First-principles data

Ce2TeS (P4/mmm) by RPBE+D3 (remark: doubtful) -> net magnetic moment μ 0.40 μB/atom
gamma-CuI (#216), initial structure: zinc blende by PBE+D3(BJ) -> calculated VBM–CBM gap 1.27 eV [expt.: band gap 2.95 eV]
BiVTe4 (P-6m2), on the lattice of BiTaTe4 by PBE+D3(BJ) -> average nearest-neighbor distance 2.933 Å, ⟨d⟩ from the V site to its 6 NNs 2.723 Å
monoclinic Rb2SrPbBr6 (rubidium strontium lead bromide) (#14), -2.4% [100] uniaxial strain by DFT (PBE) -> electron effective mass m* 0.39 m₀
δ-LiAlO2 by HSE06@PBE -> calculated lowest direct bandgap 8.205 eV
Sc3GaN4 (Pmmm) by DFT (LDA) -> volume per atom 10.5 Å3/atom
monoclinic NiSbSe4 (#10) by revTPSS -> density of states within about 0.2 eV of the Fermi energy 0.466 states/eV per atom
trigonal BaSr2Ti3O9 (barium strontium titanium oxide) (#164), (0001) in-plane biaxial strain of +1.5% by SevenNet-l3i5 (machine-learned potential) -> E_strain 5.823 meV per atom, half-trace of the in-plane stress tensor (compression negative) 4.865 GPa
tetragonal ordered LiIn0.5Al0.5Te2 (#82) by DFT (PBEsol) -> electron effective mass m* 0.48 m₀
ReSSe, two-dimensional crystal, lattice fixed to that of WSSe by DFT (LDA) (remark: doubtful) -> work function Φ 4.50 eV
orthorhombic PbHg4S5 (lead mercury sulfide) (#44), (100) biaxial strain, ε_∥ = +2%, ε_⊥ = 0 by PBE+D3 -> electron effective mass m* 0.57 m₀
orthorhombic AlB3N4 (#25), under an applied pressure of 1 GPa by PBE0@PBE -> calculated lowest direct bandgap 5.405 eV
trigonal ordered In0.5Al0.5N (#156), (0001) in-plane biaxial strain of -2% by GW (G₀W₀@PBE) -> calculated VBM–CBM gap 1.62 eV [expt.: In0.5Al0.5N (alloy, wurtzite, P63mc): optical gap 2.56 eV (film, sputtered on sapphire, degenerate n-type 10^20-10^21 cm-3, Burstein-Moss shifted)]
orthorhombic Cu2ScGaO4 (copper scandium gallium oxide) (#44) by DFT (PBEsol) -> formation energy from the elements -1.87 eV per atom
DyCr4Fe2Ga6 (Immm) by DFT (PBE) -> cell parameter a 5.008 Å, unit-cell parameter b 8.659 Å, c lattice constant 8.792 Å
tetragonal Mg4CuSe5 (magnesium copper selenide) (#139) by DFT (PBEsol) -> cell parameter a 3.803 Å, c lattice constant 26.87 Å, mass density 4.748 g/cc, average nearest-neighbor distance 2.637 Å, shortest Cu–X distance (X in the first shell) 2.570 Å, maximum distance from Cu to its first-shell neighbors 2.689 Å